crystal & space group & case & method & cell volume per atom [A^3/atom] & expt. \\
\hline
cubic BaSrAuAs & F$\bar{4}$3m & - & r2SCANh & 29.7 & - \\
orthorhombic CrPt$_4$Pd & Pmmm & - & DFT-PBEsol & 14.4 & - \\
cubic Y$_6$Al$_2$C & Fm$\bar{3}$m & - & optB88-vdW & 25.0 & - \\
Ag2Pd2Ni & P2/m & - & SOGGA & 14.4 & - \\
RbLi2P & R-3m & - & PBEsol+D3(BJ) & 21.8 & - \\
tetragonal NaLiCuPS$_4$ & I$\bar{4}$ & - & DFT-PBEsol & 19.2 & - \\
orthorhombic ordered W$_{0.5}$Mo$_{0.5}$Ge$_{0.5}$Si$_{1.5}$ & Amm2 & - & hybrid DFT (HSE06) & 13.7 & - \\
tetragonal AgGaGeSe$_4$ & I$\bar{4}$ & - & PET-OMat-S (machine-learned potential) & 26.4 & - \\
SrAuAs & P-6m2 & - & BEEF-vdW & 26.1 & - \\
RhPt & R-3m & - & hybrid DFT (HSE06) & 14.4 & - \\
wolframite InTaO4 & P2/c & - & PET-OMat-S (machine-learned potential) & 12.5 & volume = 11.98 Å³/atom (diffraction) \\
rhombohedral ordered Cd$_{0.25}$Zn$_{0.75}$S$_{0.25}$Te$_{0.75}$ & R3m & - & hybrid DFT (HSE06) & 28.0 & - \\
rhombohedral H$_6$O$_2$ICl & R3m & -3% biaxial strain in the (0001) plane & rVV10 & 13.7 & - \\
cubic Ba$_2$AuAs & Fm$\bar{3}$m & - & MS0 & 31.8 & - \\
tetragonal AgHg$_2$BSe$_4$ & I$\bar{4}$ & -0.8% biaxial strain in the (001) plane & DFT-PBEsol & 23.4 & - \\
rhombohedral Li$_4$SrSb$_2$ & R$\bar{3}$m & - & rev-vdW-DF2 & 23.4 & - \\
orthorhombic Na$_3$HF$_2$ & Immm & - & DFT (r2SCAN) & 12.6 & - \\
tetragonal ordered In$_{0.25}$Ga$_{0.25}$Al$_{0.5}$P & I$\bar{4}$ & - & GFN1-xTB (tight binding) & 22.7 & - \\
AlGa3N2As2 & P3m1 & at 4 GPa & DFT (r2SCAN) & 15.8 & - \\
rhombohedral YWN$_3$ & R3c & - & PET-OMat-S+D3(BJ) (machine-learned potential) & 12.1 & - \\
monoclinic ordered Ba$_{0.5}$Sr$_{0.5}$Pb$_2$Te$_3$ & C2/m & -1.2% uniaxial strain along [010] & DFT-PBEsol & 35.2 & - \\
orthorhombic RuB & Immm & - & revTPSS & 10.1 & - \\
CsRb2KI4 & Cmmm & - & hybrid DFT (HSE06) & 52.0 & - \\
orthorhombic ordered Cd$_{0.5}$Hg$_{0.25}$Zn$_{0.25}$S$_{0.25}$Te$_{0.75}$ & Amm2 & - & HISS & 30.6 & - \\
orthorhombic BAlAs$_2$ & Pmm2 & +3% biaxial strain in the (001) plane & DFT (r2SCAN) & 18.7 & - \\
hexagonal Mg$_3$IrGa$_3$Ge$_2$ & P$\bar{6}$2m & - & DFT (LDA) & 17.2 & - \\
tetragonal RbMgBi & P4/nmm & -0.75% biaxial strain in the (110) plane & PET-OMat-S (machine-learned potential) & 36.8 & - \\
rhombohedral Cs$_4$BeAs$_2$ & R$\bar{3}$m & - & MACE-MPA-0 (machine-learned potential) & 43.4 & - \\
monoclinic ordered MgAs$_{0.5}$P$_{1.5}$ & C2 & - & DFT (LDA) & 21.5 & - \\
orthorhombic YScO$_3$ & Imma & - & DFT (r2SCAN) & 12.5 & - \\
tetragonal ordered In$_{0.5}$Al$_{0.5}$Sb & P$\bar{4}$m2 & at 3 GPa & DFT (LDA) & 29.7 & - \\
HgZn3S4 & P-43m & - & PBEsol+D3(BJ) & 20.1 & - \\